crystal, space group, method, average volume per atom [Å3/atom], observed
AgInSO, No. 10, DFT-PBEsol, 17.3, -
LuPtAl, No. 62, MACE-MPA-0 (machine-learned potential), 19.0, -
Ti3MoPt, No. 63, EAM (force field), 16.8, -
Zr4Rh4InGa3, Imm2, PET-MAD-S 1.6 (machine-learned potential), 17.4, -
MoFe2Pt3, No. 123, EAM (force field), 13.8, -
Ca4AuSnN2, Amm2, DFT-PBEsol, 20.4, -
Na3Bi (sodium bismuthide), No. 165, r2SCAN+D4, 30.5, -
Ba2ScO4, No. 139, DFT-PBEsol, 16.1, -
Ag2Ga2TeSe3, P1, DFT-PBEsol, 25.2, -
Ca3Pd2As4, No. 12, DFT-PBEsol, 21.1, -
Cr4Ni, No. 69, CHGNet 0.3.0 (machine-learned potential), 11.5, -
FeB-type zirconium monosilicide, -, PET-MAD-S 1.6 (machine-learned potential), 17.7, volume = 17.41 Å³/atom (diffraction)